{"formula": "TaS", "sg": "P6₃/mmc", "xc": "rSCAN", "DOS within ~0.4 eV of E_F [states/eV per atom]": 0.568}
{"formula": "Au₄In₇Sn", "sg": "P-43m", "xc": "r2SCAN+SOC", "remark": "doubtful", "DOS within ~0.4 eV of E_F [states/eV per atom]": 0.300}
{"formula": "Ga₃PNSb", "sg": "Cm", "xc": "DFT-HSE06", "DOS within ~0.4 eV of E_F [states/eV per atom]": 0.087}
{"formula": "HfMoSn₂S₈", "sg": "C2/m", "case": "+0.75% biaxial strain in the (010) plane", "xc": "DFT-r2SCAN", "DOS within ~0.4 eV of E_F [states/eV per atom]": 0.434, "energy difference ΔE with respect to the unstrained lattice [meV per atom]": 0.712, "mean in-plane stress σ_∥ (positive = tensile) [GPa]": 0.689}
{"formula": "WOCl₃", "sg": "Cmcm", "xc": "optPBE-vdW", "DOS within ~0.4 eV of E_F [states/eV per atom]": 0.606}
{"formula": "Ta₄C₂Se₂TeS", "sg": "Cm", "xc": "HSE06+D3(BJ)", "DOS within ~0.4 eV of E_F [states/eV per atom]": 0.155, "Ta₂CSeTe–Ta₂CSeS mixing energy (P3m1 endmembers as reference) [meV per atom]": 5.805}
{"formula": "paramontroseite VO₂", "case": "+1.8% shear strain between [001] and [100]", "xc": "TPSS", "DOS within ~0.4 eV of E_F [states/eV per atom]": 0.463, "spin polarization near the Fermi level [%]": 97.27, "maximum spin magnetic moment on a single atom [μ_B]": 1.041}
{"formula": "MnGa₄", "sg": "Im-3m", "case": "-1% biaxial strain in the (111) plane", "xc": "rVV10", "DOS within ~0.4 eV of E_F [states/eV per atom]": 0.412, "maximum spin magnetic moment on a single atom [μ_B]": 1.048, "measured": "MnGa4 (Im-3m): ordered moment 0.8 μB (for Mn, at 1.5 K, by neutron powder diffraction, on a polycrystal)"}
{"formula": "HfSe", "sg": "P4/nmm", "xc": "HSE06+D3(BJ)", "DOS within ~0.4 eV of E_F [states/eV per atom]": 0.287}
{"formula": "La₆InAgZn₄", "sg": "I4/mmm", "xc": "DFT-r2SCAN", "DOS within ~0.4 eV of E_F [states/eV per atom]": 0.918}
{"formula": "HfZrV10", "sg": "C2/m", "case": "-0.8% biaxial strain in the (001) plane", "xc": "r2SCAN+SOC", "DOS within ~0.4 eV of E_F [states/eV per atom]": 1.564}
{"formula": "Hf₂Pt₂ZnHg", "sg": "P-1", "xc": "TM", "DOS within ~0.4 eV of E_F [states/eV per atom]": 0.399}